the titanium zirconium niobium silicide TiZr₂NbSi₄ (space group Pmm2) was studied in DFT-PBE, where its formation energy equals -0.48 eV per atom.

Within PW91, In (space group Im3̄m) is found to have a volume of 28.2 Å³ per atom. Experiment gives In (I4/mmm) a volume of 26.02 Å³/atom (diffraction).

An isolated sheet of SnGeO₂ was studied in DFT (r2SCAN), where its electron affinity equals 2.43 eV.

Within DFT (r2SCAN), Y3AlO6 (space group R3) (remark: without LO-TO splitting) is found to have a highest zone-center phonon of 655 cm⁻¹.

the Eu-Ni-In compound EuNi₇In₆ (space group Ibam) was studied in PBE+U, where its volume equals 17.1 Å³ per atom.

Within DFT-PBEsol, the tantalum niobium vanadium nitride TaNb₃VN₅ (space group R3m) (at 2 GPa) is found to have a volume of 10.0 Å³ per atom.

the lithium aluminum hafnium oxide LiAlHf₂O₆ (space group Pmm2) was studied in DFT-PBEsol, where its electron effective mass equals 0.48 electron masses.

A sheet of ScTeCl was studied in DFT (LDA), where its electron affinity equals 5.15 eV.

Within PBE+D3(BJ), WMoS₂Se₂ (space group P6̄m2) (-4.5% biaxial strain in the (0001) plane) is found to have a lowest optical phonon at the zone centre (negative if imaginary) of 32.43 cm⁻¹, a mean electronic relative permittivity of 13.52 and a long-wavelength refractive index (mean over directions) of 3.677.

the iron boride FeB₂ (space group Pnma) was studied in DFT (r2SCAN), where its longest distance from B to its first shell of neighbours equals 2.216 Å.

In₂GeSiO₇ (space group Cm) was studied in optB88-vdW (remark: doubtful: it includes the strain energy of another functional's geometry), where its formation energy equals -2.14 eV per atom.

the indium aluminum arsenide InAlAs₂ (space group P3m1) was studied in DFT-PBE, where its volume equals 26.4 Å³ per atom.